DFT results

According to r²SCAN, AlTh2 [I4/mcm, No. 140] has an atomic volume of 28 Å³ per atom. According to PET-MAD-S 1.6 (machine-learned potential), Cu3InGa2S3Se3 [P31m] has an atomic volume of 21 Å³ per atom. According to PET-OMAD-S (machine-learned potential), L1₁-ordered CuPt has an atomic volume of 13 Å³ per atom. In experiments on Si (Fd-3m), the volume is 20.02 Å³/atom (diffraction). According to r²SCAN, diamond cubic elemental silicon [Fd-3m, No. 227] has an atomic volume of 20 Å³ per atom. According to PBE, RhCuAl4 [I422] has an atomic volume of 15 Å³ per atom. According to Stillinger-Weber (force field), Zn2Hg2CdTe5 [Cm, No. 8] has an atomic volume of 32 Å³ per atom. At the PBE level, ZrNa4CO6 [C2, No. 5] shows an atomic volume of 15 Å³ per atom. According to PBEsol, antiperovskite AlSc3C [Pm-3m, No. 221] has an atomic volume of 18 Å³ per atom.